Simulation summary

compound, space group, case, experiment, theory, result
Cl2 Pt1 S2 Tl4, "Pbam, orthorhombic", -, -, r²SCAN, calculated band gap 0.54 eV
Ge4 Ir1 Li1, "I4/mcm, tetragonal", -, -, r²SCAN, bulk modulus B 101 GPa
Cs2NaScH6, Fm-3m, -, -, r²SCAN, volume 18.3 A^3/atom
stranskiite (CuZn2(AsO4)2), -, -, "density = 5.1 g/cm³ (stranskiite, single crystal, from X-ray cell)", r²SCAN, ρ_calc 5.03 g/cm3; energy relative to competing phases -17 meV atom⁻¹; atomisation energy per atom 4.11 eV atom⁻¹
Al1 O6 Ta1 Ti1, "P4_2nm, tetragonal", -, -, r2SCAN+U, enthalpy of formation -3.28 eV atom⁻¹
double perovskite strontium aluminum tantalate, "Fm-3m, cubic", -, -, r²SCAN, enthalpy of formation -3.37 eV atom⁻¹
Cu1 Mg1 P2 Sc1, "P3m1, trigonal", -, -, r²SCAN, bulk modulus B 63 GPa
Cu1 I1 O2 Ra1, "Cmcm, orthorhombic", -, -, HSE, magnetization M 0.00 μB per atom
Hg1 Rb2 Sn1, "Cmcm, orthorhombic", -, -, r²SCAN, volume 41.8 A^3/atom
Au1 S2 Tl1, "Pmmm, orthorhombic", -, -, r²SCAN, ρ_calc 7.51 g/cm3; energy relative to competing phases 32 meV atom⁻¹; atomisation energy per atom 3.08 eV atom⁻¹; density of states at the Fermi level 0.09 per eV per atom
B2 Fe2 K2 O7, "P321, trigonal", -, -, r²SCAN, ρ_calc 2.83 g/cm3; energy relative to competing phases 14 meV atom⁻¹; atomisation energy per atom 5.48 eV atom⁻¹
K1 Rh2 S2, "I4/mmm, tetragonal", -, -, r²SCAN, enthalpy of formation -0.61 eV atom⁻¹
Ca2 Cu1 Mn1 Si2, "P4/nmm, tetragonal", pair: Cu Mn, -, a learned potential, lowest two-atom swap energy from a machine-learned potential 0.11 eV; ΔE of the lowest-energy competing ordering in a small cell (machine-learning potential) -11 meV atom⁻¹
SrIr2SnAs, P4/nmm, -, -, r²SCAN, bulk modulus B 131 GPa
I6 Sr1 Th2, "P-3m1, trigonal", -, -, r2SCAN+rVV10, magnetization M 0.00 μB per atom
Mn1 Na1 O4 V1, "Fdd2, orthorhombic", -, -, r2SCAN+U, calculated direct band gap 2.59 eV
BaI2·2H2O, "C2/c, monoclinic", -, -, r2SCAN+rVV10, volume 18.3 A^3/atom
cuprite (cuprous oxide), -, -, volume = 12.97 Å³/atom (diffraction), r2SCAN+rVV10, volume 12.6 A^3/atom
M'-type lutetium tantalate, -, -, -, GGA-PBEsol, calculated direct band gap 4.37 eV
CsPbF3, R3c, -, -, HSE, calculated band gap 4.81 eV
Al1 B1 Ba1 O4, "P3, trigonal", -, -, r²SCAN, magnetization M 0.00 μB per atom
Pb2 Pt1, "I4/mmm, tetragonal", -, -, r²SCAN, enthalpy of formation -0.14 eV atom⁻¹
Cs2 Pb4 Pd3, "R-3m, rhombohedral", -, -, r²SCAN, calculated band gap 0.00 eV
F6 Li1 Mn2, "Pc, monoclinic", -, -, r2SCAN+U, magnetization M 0.00 μB per atom
Bi1 K1 O2, "C2/c, monoclinic", -, -, HSE, calculated band gap 2.71 eV
CuAlTe2 (copper aluminum ditelluride), "P-4m2, tetragonal", -, -, r2SCAN+rVV10, enthalpy of formation -0.39 eV atom⁻¹
Co1 Mn2 O6 Re1, "P1, triclinic", -, -, r2SCAN+U, calculated direct band gap 0.19 eV
B1 Br3 P4 S3, "P2_1/m, monoclinic", -, -, r2SCAN+D4, magnetization M 0.00 μB per atom
VF2 (vanadium(II) fluoride), "Pbcn, orthorhombic", -, -, r2SCAN+U, enthalpy of formation -2.99 eV atom⁻¹
As3 K1 Zn4, "R-3m, rhombohedral", -, -, HSE, calculated band gap 0.69 eV
Ac1 F4 K1, "P4/mmm, tetragonal", -, -, r²SCAN, volume 18.3 A^3/atom
Rb4 S3 Se3 Si2, "Cm, monoclinic", -, -, r2SCAN+rVV10, magnetization M 0.00 μB per atom